PBEsol predicts that V_Rb⁰ (8-fold site) in Rb₃AlF₆ (I4/m, No. 87) (30-atom supercell, referenced to the pure elements) has an energy of formation of 6.18 eV.
TM gives HgGa₄P₄Se (R3m, No. 160) a conduction-band effective mass of 0.10 mₑ.
HSE12s predicts that the Mn₂Fe₅(001) surface (P-1, No. 2) (12.3 Å thick film) (remark: doubtful) has a spin polarization near E_F of -27.13 %.
LDA predicts that the Pb₃SnSe₄(100) surface (I4/mmm, No. 139) (6.1 Å thick film) has an electron affinity of 3.46 eV.
HSE06 gives MgCd₂ZnO₄ (C2/m, No. 12) a calculated largest gap near E_F of 2.122 eV and a calculated energy gap between occupied and unoccupied states of 2.122 eV.
r²SCAN predicts that a (010) slab of Ti₄In (t_film ≈ 8 Å, surface ∥ parent {001}_tet, Tl replacing the outermost In) has a net magnetic moment μ of 0.54 μB per atom.
PET-OMat-S (machine-learned potential) gives Ni_Mg in MgY₂N (P6₃/mmc, No. 194) (1/8 substitution) a substitution energy E_sub of 0.76 eV.
r²SCAN gives Hf_Zr in ZrCu₂Sn (P6₃/mmc, No. 194) (1/8 substitution) a substitution energy E_sub of 0.36 eV.
r²SCAN gives the NbCo₂Al₃(110) surface (P4/mmm, No. 123) (4.0 Å thick film) a density of states within about 0.2 eV of the Fermi energy of 0.695 states/eV per atom.
LDA gives a neutral B interstitial in Mn3Fe3Ge2 (P-6m2) (24-atom cell, from the pure elements) (remark: doubtful: it includes the strain energy of another functional's geometry) an energy of formation of -1.02 eV.
HSE06 gives a vanadium-on-Mo substitution in Mo₂Ga₂C (P6₃/mmc, No. 194) (25% V substitution) a density of states within about 0.4 eV of the Fermi energy of 0.358 states/eV per atom.
HSE06 predicts that Zr_Hg in metacinnabar (HgS) (1/16 substitution) has a calculated largest gap near E_F of 0.532 eV and a calculated energy gap between occupied and unoccupied states of 0.000 eV. As measured, HgS (F-43m) has an optical gap of 0.54 eV (film, absorption edge from transmission and reflection).